HSE06 predicts that a Cu-on-Si substitution (CuSi) in tetragonal SiS$_2$ [I$\bar{4}$2d] (1 out of 8) (remark: doubtful: it includes the strain energy of another functional's geometry) has a substitution energy of 4.92 eV. r²SCAN predicts that the (11$\bar{2}$0) face of rhombohedral Ti$_2$NAs [R3m] (9.4 Å thick layer) has a surface energy of 1.84 J/m². PET-OMAD-S (machine-learned potential) gives the (110) face of tetragonal BaYPt$_2$ [P4/mmm] (10.1 Å thick layer) a surface energy of 0.67 J/m². r²SCAN gives Cd substituting for Hg in Cu2HgGeSe2Te2 [C2] (1 in 4) a substitution energy of -0.79 eV. r2SCAN+SOC gives a neutral Sb vacancy (VSb) in hexagonal Hf$_3$Ti$_7$Ga$_3$Sb$_3$ [P$\bar{6}$2m] (supercell of 32 atoms) a density of states within about 0.4 eV of the Fermi level of 0.818 states/eV per atom. r2SCAN+rVV10 gives a Mn-on-Mg substitution (MnMg) (next to 4 Mg and 12 Zn) in trigonal Mg$_3$IrZn$_8$ [P3m1] (1 out of 9) a substitution energy of -0.13 eV. HSE06+D3(BJ) predicts that Sn2Ge2SSe7 [P1] has a calculated widest gap near the Fermi level of 0.717 eV and a calculated gap between filled and empty levels of 0.717 eV. HSE06 gives a Pb-on-As substitution (PbAs) in hexagonal SrAs [P$\bar{6}$m2] (with 12.5% lead) a calculated widest gap near the Fermi level of 0.245 eV and a calculated gap between filled and empty levels of 0.000 eV. HSE06 predicts that monoclinic Sr$_3$Ca$_3$HfO$_8$ [C2/m] has a calculated band gap of 5.36 eV. SG4 predicts that tetragonal NbRhNi$_8$Al$_2$ [P4/mmm] has a density of states within about 0.4 eV of the Fermi level of 0.917 states/eV per atom. PBEsol predicts that rhombohedral SnGe$_4$S$_2$Se$_3$ [R3m] has a shear modulus (Hill average) of 32.11 GPa, a Young's modulus (Hill average) of 79.08 GPa, an elastic constant C11 of 112.1 GPa, an elastic constant C12 of 25.41 GPa, an elastic constant C13 of 32.19 GPa and an elastic constant C33 of 57.00 GPa. PET-OMat-S (machine-learned potential) predicts that hexagonal TaSi$_2$ has a volume of 14.7 Å³ per atom. In the lab, TaSi2 (P6422) shows a volume of 14.47 Å³/atom (diffraction).